First-principles data

[HSE06@PBE] 2H-SnS2 (P-3m1), 2D form, 3 layers: calculated bandgap = 2.25 eV; vs lab value: SnS2 (P-3m1): band gap = 2.27 eV (monolayer)
[PBE0@PBE] ordered In0.5Ga0.5Se (Cm): calculated bandgap = 1.71 eV
[DFT-PBE] rutile HfO2 (P42/mnm), (001) surface, 8.0 Å film: calculated bandgap = 3.22 eV; vs lab value: HfO2 (phase not stated): band gap = 6.0 eV (gate dielectric)
[r²SCAN+D3(BJ)] Hf2SSe3 (Pm), sheet, 3 layers: calculated bandgap = 0.88 eV; vs lab value: bulk Hf2SSe3 (alloy, P-3m1): band gap = 1.35 eV (300 K, optical absorption edge)
[DFT (LDA)] ordered GaTe0.5Se0.5 (P3m1), 2D form, 3 layers: calculated bandgap = 0.51 eV; vs lab value: GaTe0.5Se0.5 (alloy, monoclinic, C2/m): band gap = 1.8 eV (nanostructure, photoluminescence)
[DFT-PBEsol] galena (PbS) (Fm-3m): calculated bandgap = 0.19 eV; vs lab value: band gap = 0.41 eV (cubic, 298 K)
[HSE06@PBE] (11-20)-oriented ordered ZnS0.5Se0.5 surface (R3m), 5.8 Å film: calculated bandgap = 3.16 eV
[PBE0@PBE] In3Al2GaS3Se3, 2D form: calculated bandgap = 3.54 eV
[HSE06@PBE] GeSi2 (C2/m): calculated bandgap = 0.93 eV
[HSE06@PBE] ordered In0.5Ga0.5Se0.75Te0.25 (Pm), 2D form, 2 layers: calculated bandgap = 1.61 eV
[DFT-HSE06] cubic GaAs: calculated bandgap = 1.02 eV; vs lab value: band gap = 1.43 eV (zincblende)
[B3LYP] MgO (Fm-3m): calculated bandgap = 6.66 eV; vs lab value: band gap = 7.83 eV (rock salt)